Calculated properties

Within G0W0@r2SCAN+U, calcite-type FeBO3 in R-3c (on the r2SCAN+U structure) is found to have a calculated band gap of 4.26 eV. Within DFT (PBEsol), AlB2-type VB2 is found to have a magnetic moment of 0.00 μB per atom. Within r2SCAN+rVV10, Cs2HgSn3S8 in P212121 is found to have a calculated least direct gap of 1.99 eV. In the lab, it shows a band gap of 2.72 eV (orthorhombic). orthorhombic Ag2CrO4 was studied in rVV10, where its formation energy equals -1.23 eV per atom. When Ag2CrO4 (Pnma) is measured, the formation enthalpy is -731.74 kJ/mol, or -1.0834 eV/atom (298 K). rock-salt SmTe (4f in valence) was studied in B3LYP, where its isotropic shear modulus equals 21.6 GPa, its isotropic Young's modulus equals 52.6 GPa, its isotropic Poisson's ratio equals 0.218, its elastic constant C11 equals 73.4 GPa, its elastic constant C12 equals 9.9 GPa and its elastic constant C13 equals 9.9 GPa. Within HSEsol, B1 LiH is found to have a Debye temperature of 1213 K. Experimentally, it has a Debye temperature of 953 K (0 to 300 K, calorimetric, 7LiH, average over temperature range). Within HSE06+D3, CdCl2-type CoCl2 (remark: D3 may have made this false) is found to have an electronic permittivity of 3.45. Within r2SCANh, sulvanite Cu3VS4 in P-43m (remark: the highest polar mode's) is found to have a TO phonon at Γ of 461 cm⁻¹. malayaite (CaSnSiO5) was studied in SCAN, where its formation energy equals -2.75 eV per atom. Within DFT (PBE), karrooite (MgTi2O5) is found to have a formation energy of -3.00 eV per atom. Experiment gives MgTi2O5 (Cmcm) a formation enthalpy of -2509 kJ/mol (298 K, NIST-JANAF thermochemical tables). Within LAK, B6P in R-3m is found to have a volume of 8.8 Å³ per atom. alpha-Na2MoO4 was studied in MS2, where its calculated band gap equals 4.72 eV. When it is measured, the optical gap is 4.57 eV (absorption edge from [F(R)hv]^2 plot, UV-Vis diffuse reflectance). lawrencite (FeCl2) was studied in PBE0, where its formation energy equals -1.32 eV per atom. When it is measured, the formation enthalpy is -342 kJ/mol (trigonal). Pd2Al in Pnma was studied in r2SCAN0, where its lattice constant a equals 5.437 Å, its lattice constant b equals 4.015 Å and its lattice constant c equals 7.773 Å. filled skutterudite CeFe4P12 in Im-3 was studied in vdW-DF3-opt2, where its spin moment of Ce equals 0.00 μB. SrZrO3 in Pnma was studied in revPBE+D3, where its calculated band gap equals 3.81 eV. Within DFT (PBEsol), CaWO4 in I41/a is found to have a lattice constant a of 5.223 Å and a lattice constant c of 11.254 Å. Experiment gives it a = 5.24, c = 11.38 Å (scheelite). Within HSE06+D3, brucite Mg(OH)2 in P-3m1 is found to have a volume of 7.7 Å³ per atom. Experimentally, it has a volume of 8.15 Å³/atom (diffraction). Within BLYP, NiSO4 in Cmcm is found to have a formation energy of -1.05 eV per atom. Experiment gives it a formation enthalpy of -889.1 kJ/mol (298 K). Within an optimally tuned hybrid with spin-orbit coupling, InI in Cmcm (using the r2SCAN-rVV10 relaxed structure) is found to have a calculated band gap of 1.57 eV. perovskite YTiO3 was studied in r2SCAN+D3, where its isotropic shear modulus equals 85.9 GPa, its isotropic Young's modulus equals 225 GPa, its isotropic Poisson's ratio equals 0.311, its elastic constant C11 equals 326 GPa, its elastic constant C12 equals 155 GPa and its elastic constant C13 equals 168 GPa. iridarsenite (IrAs2) in P21/c (r²SCAN-relaxed geometry) was studied in HSE06 with spin-orbit coupling, where its calculated band gap equals 1.30 eV. Experiment gives it an optical gap of 1.0 eV (300 K, direct, approximate). filled skutterudite CeRu4P12 was studied in r2SCAN0, where its volume equals 15.1 Å³ per atom. Within revTPSS, RbPSe6 in Pca21 is found to have a volume of 30.2 Å³ per atom. In the lab, it shows a volume of 28.92 Å³/atom (293 K, diffraction). Within BEEF-vdW, BN in F-43m is found to have a bulk modulus of 367 GPa. In experiments on it, the bulk modulus is 370 GPa (cubic). Ti2InC in P63/mmc was studied in rev-vdW-DF2, where its isotropic shear modulus equals 101 GPa, its isotropic Young's modulus equals 242 GPa, its isotropic Poisson's ratio equals 0.199, its elastic constant C11 equals 292 GPa, its elastic constant C12 equals 69.6 GPa and its elastic constant C13 equals 58.2 GPa. Within PBE+D3, Sc5Sn3 in P63/mcm is found to have a lattice constant a of 8.355 Å and a lattice constant c of 5.992 Å. Experimentally, Sc5Sn3 (P63/mcm) has a = 8.35, c = 6.055 Å (diffraction). Within PBE+D3, CePt2 in Fd-3m is found to have a magnetic moment of 0.24 μB per atom. Within optB88-vdW, tetragonal LaOCl in P4/nmm is found to have a lattice constant a of 4.115 Å and a lattice constant c of 6.919 Å. As measured, it has a = 4.12, c = 6.882 Å (298 K, X-ray powder diffraction). beta-pyrochlore CsOs2O6 was studied in DFT (PBEsol), where its longitudinal speed of sound equals 5.82 km/s, its transverse speed of sound equals 3.38 km/s and its Debye temperature equals 458 K. In the lab, CsOs2O6 (Fd-3m) shows a Debye temperature of 232 K (β-pyrochlore). Within r2SCAN-L, Ba2HgS5 in Pnma is found to have a formation energy of -1.31 eV per atom. Cr3B4 in Immm was studied in BEEF-vdW, where its magnetic moment equals 0.00 μB per atom.